Calculated properties

PBE run on YMn6Co6 (#12) finished: calculated k-mesh bandgap (can be wider than the actual bandgap, values under 0.1 eV given as 0) = 0.00 eV
PBEsol run on Cd2SSe (#156) finished: electron band mass = 0.08 m_e
LDA run on ZrPCl (#156) (remark: doubtful: it includes the strain energy of another functional's geometry) finished: enthalpy of formation = -1.24 eV/atom
LDA run on WMoO4 (#187), -1% uniaxial strain along [1-100] finished: average volume per atom = 10.7 A^3/atom
MACE-MPA-0 (machine-learned potential) run on MnCoTi2O6 (R3) (remark: not the ground state) finished: elastic constant C44 = 33.90 GPa, isotropic Poisson ratio (VRH) = 0.372, longitudinal sound speed in the polycrystalline material = 6.634 km s⁻¹, polycrystalline transverse sound velocity = 2.997 km s⁻¹, elastic-constant Debye temperature T_D = 451.4 K
LDA run on Au3CdSn (#156) finished: average volume per atom = 19.9 A^3/atom
r2SCAN+D3(BJ) run on Al8Te3Se3S2 (#6) (remark: doubtful) finished: cell parameter along the c axis = 16.72 Å
PBE run on GaAlPSb (#25) (remark: doubtful: the gap is so narrow that the bands may be inverted) finished: hole effective mass (harmonic mean over directions) = 0.144 m_e
WC run on NiInSn (#156) finished: near-Fermi-level density of states (DOS, window half-width ≈ 0.2 eV) = 0.437 states/eV per atom, average Fermi velocity = 7.049 10⁵ m/s
PBEsol run on Ti2N2O (#139) finished: enthalpy of formation = -2.06 eV/atom
PET-OMAD-S (machine-learned potential) run on GaAl3PAs3 (#6) finished: enthalpy of formation = -0.43 eV/atom
PBEsol run on Co4NiSi10 (#166) finished: near-Fermi-level density of states (DOS, window half-width ≈ 0.4 eV) = 0.279 states/eV per atom
PBE run on FePt3Ni2 (#47), +1% biaxial strain in the (001) plane finished: average volume per atom = 13.8 A^3/atom
r²SCAN run on Cu5NiSn2 (#38) finished: enthalpy of formation = 0.00 eV/atom
PBEsol run on HgMg2SeTe2 (#156) finished: average volume per atom = 31.3 A^3/atom
revPBE run on TaNbMoP3 (#156) (remark: doubtful: it includes the strain energy of another functional's geometry) finished: enthalpy of formation = -0.83 eV/atom
PET-OMAD-S (machine-learned potential) run on YSc4N5 (Immm), +4.5% shear strain between [100] and [010] finished: strain energy = 11.15 meV/atom, shear stress τ = 6.694 GPa
PET-OMAD-S (machine-learned potential) run on In4Ga2NSb5 (#156) finished: lowest q = 0 optical phonon frequency ν_opt (minus sign if imaginary) = 22.51 cm⁻¹
PBEsol run on Mg3ZnO4 (#47), -2% uniaxial strain along [100] finished: cell parameter a = 2.933 Å, b = 4.252 Å, cell parameter along the c axis = 5.987 Å, density = 4.499 g/cm³, average distance from each atom to its closest neighbor = 2.089 Å, minimum first-shell distance around Zn = 2.120 Å
rev-vdW-DF2 run on orthorhombic GeTe finished: average volume per atom = 26.8 A^3/atom [experimental value: GeTe (Fm-3m): volume 26.81 Å³/atom (diffraction)]
PBEsol run on Ti2AlC MAX phase (#194) finished: near-Fermi-level density of states (DOS, window half-width ≈ 0.2 eV) = 0.343 states/eV per atom
PBEsol run on SrHfO3 (#127) finished: average volume per atom = 13.5 A^3/atom
PET-MAD-S 1.6+D3(BJ) (machine-learned potential) run on monoclinic InSe (C2/m) finished: modulus of rigidity (Hill average) = 16.32 GPa, Young's modulus (Voigt–Reuss–Hill average) = 41.26 GPa, isotropic Poisson ratio (VRH) = 0.264
PBEsol run on Nb2TiWO8 (Cm) finished: near-Fermi-level density of states (DOS, window half-width ≈ 0.4 eV) = 0.317 states/eV per atom
LDA run on CoAgAl2 (#123), -3.6% biaxial strain in the (001) plane finished: total magnetic moment per atom = 0.00 μ_B/atom
PBEsol run on ThAu2Al2 (#129), +0.75% biaxial strain in the (110) plane finished: near-Fermi-level density of states (DOS, window half-width ≈ 0.2 eV) = 0.408 states/eV per atom, strain energy = 1.349 meV/atom, mean in-plane stress (negative in compression) = 1.455 GPa
PBEsol run on anti-NiAs-type NbN, +2% uniaxial strain along [0001] finished: calculated E_g = 0.00 eV [experimental value: unstrained NbN (δ, cubic, Fm-3m): band gap 0 eV (a metal, no gap)]
optB88-vdW run on NbTa2ReSe8 (#156) finished: near-Fermi-level density of states (DOS, window half-width ≈ 0.4 eV) = 0.685 states/eV per atom
PBE+D3(BJ) run on WV3Se7Te (#156) finished: total magnetic moment per atom = 0.22 μ_B/atom
MACE-MPA-0 (machine-learned potential) run on YTe (#187), +2.25% biaxial strain in the (0001) plane finished: average volume per atom = 30.3 A^3/atom [experimental value: unstrained YTe (Fm-3m): volume 28.30 Å³/atom (diffraction)]
PET-OMat-S (machine-learned potential) run on Pt4B3 (C2/c) finished: enthalpy of formation = -0.09 eV/atom
LDA run on GaS, two-dimensional (2D) nanosheet finished: lowest q = 0 optical phonon frequency ν_opt (minus sign if imaginary) = 69.26 cm⁻¹